DFT (LDA) run on Pd2CuSn in Fm-3m, #225, in the Ni2CuSn lattice finished: lowest optical phonon at the zone centre (negative if imaginary) = 204.2 cm⁻¹
PET-OMat-S (machine-learned potential) run on InBSbAs in Pmm2, #25 (remark: without LO-TO splitting) finished: highest zone-center phonon = 513 cm⁻¹
r2SCAN+rVV10 run on Sr2TeI2 in P-3m1 finished: formation energy = -2.1 eV per atom
DFT-PBEsol run on CrCu3 in Pmmn, #59, in the CrRh3 lattice finished: mean distance to the nearest neighbour = 2.592 Å, mean distance from the Cu site to its 12 nearest neighbours = 2.633 Å
DFT-HSE06 run on Ba3FeSb2O6 in P-3m1, #164 finished: magnetic moment = 0.3 μB per atom
PBEsol+DMFT run on Co3PtPdNi7 in Pmmm finished: calculated band gap = 0.0 eV
HISS run on FeCoIn in I4mm, #107 finished: magnetic moment = 1.6 μB per atom
DFT-PBEsol run on Hg3ZnS4 in Amm2, #38 finished: volume = 24 Å³ per atom
DFT-PBEsol run on MoCr2Ge in Ama2, #40, pressure: 3 GPa finished: volume = 13 Å³ per atom
PET-OMat-S (machine-learned potential) run on Sc5SiTe4 in I4/m, #87 finished: volume = 25 Å³ per atom
DFT-r2SCAN run on Rh3Al3Si in R-3m, #166 finished: density = 6.867 g/cm³, mean distance to the nearest neighbour = 2.529 Å, lattice constant a = 8.239 Å, lattice constant c = 5.156 Å, mean distance from the Rh site to its 8 nearest neighbours = 2.541 Å
DFT-r2SCAN run on AlGa3P2As2 in R3m, #160 finished: volume = 22 Å³ per atom
SevenNet-0 (machine-learned potential) run on MgCdTe2 in P-4m2 finished: shear modulus (Hill average) = 10.93 GPa, Young's modulus (Hill average) = 29.82 GPa, elastic constant C11 = 53.87 GPa, elastic constant C12 = 24.28 GPa, elastic constant C13 = 31.75 GPa, elastic constant C33 = 45.97 GPa
DFT-r2SCAN run on Ru5Co2Ni in R-3m, #166 finished: magnetic moment = 1.0 μB per atom
rVV10 run on C28H24N2O4S4 in P-1, at 2 GPa (remark: doubtful: the cell isn't fully relaxed) finished: volume = 9 Å³ per atom; vs experimental value: C28H24N2O4S4 (P-1) at ambient pressure: volume = 10.78 Å³/atom (296 K, diffraction)
DFT-HSE06 run on open-framework silicon (Si24) in Cmcm, #63 finished: electron effective mass = 0.28 electron masses; vs experimental value: Si (phase not stated): electron mass = 0.19 m_e (smallest effective mass)